Q: What does PET-OMat-S (machine-learned potential) give for orthorhombic AgInSSe [I2₁2₁2₁]?
A: The volume is 27.0 Å³/atom.

Q: What does DFT (PBEsol) give for monoclinic CaDyIr₂Al [C2]?
A: The volume is 19.7 Å³/atom.

Q: What does MACE-MPA-0 (machine-learned potential) give for monoclinic Cd₂HgSe₃ [Cc] (+0.75% equibiaxial strain in (001))?
A: The volume is 30.8 Å³/atom.

Task: estimate the DFT (PBEsol) result for TaNbPd4 [Pmmm].
Answer: volume 15.3 Å³/atom

Q: What does optB88-vdW give for Ge4Si [R3m]?
A: The volume is 23.6 Å³/atom.

Task: estimate the DFT-LDA result for orthorhombic ordered Mg₀.₈Zn₀.₂O [Immm].
Answer: volume 9.2 Å³/atom

Q: What does MACE-MPA-0 (machine-learned potential) give for hexagonal NiZn₂Al₆ [P6̄2m]?
A: The volume is 15.3 Å³/atom.

Q: What does r2SCAN meta-GGA give for MgPb2SnS4 [P2/m]?
A: The volume is 23.9 Å³/atom.

Task: estimate the DFT (PBEsol) result for monoclinic InAlB₂N₄ [Pm].
Answer: volume 9.0 Å³/atom

Task: estimate the r²SCAN+rVV10 result for MgAu2F8 [C2/m].
Answer: volume 13.4 Å³/atom
In the lab, MgAu2F8 (P21/c) shows a volume of 14.02 Å³/atom (diffraction).

Task: estimate the r2SCAN meta-GGA result for tetragonal Bi₂O₂Se [I4/mmm] (-1.5% equibiaxial strain in (110)).
Answer: volume 18.3 Å³/atom
In the lab, unstrained Bi2O2Se (I4/mmm) shows a volume of 18.49 Å³/atom (diffraction).

Task: estimate the rigid-ion Morse (force field) result for rhombohedral CaSnO₃ [R3̄].
Answer: volume 13.4 Å³/atom
When it is measured, the volume is 13.29 Å³/atom (diffraction).

Q: What does WC give for cubic Ba₂WAlO₆ [Fm3̄m]?
A: The volume is 12.4 Å³/atom.

Q: What does BEEF-vdW give for Hf4O2AsTe [P-6m2]?
A: The volume is 16.8 Å³/atom.

Task: estimate the HSE03 result for Zn2Pb2AsP2Sb [C2].
Answer: volume 26.9 Å³/atom

Task: estimate the DFT-LDA result for tetragonal ordered Hg₀.₇₅Zn₀.₂₅Se [I4̄2m].
Answer: volume 26.4 Å³/atom